First-principles data

compound	functional	volume [A^3/atom]	expt.
o-yttrium manganite	SevenNet-0 (machine-learned potential)	11.8	YMnO3 (P63cm): volume = 12.52 Å³/atom (200 K, diffraction)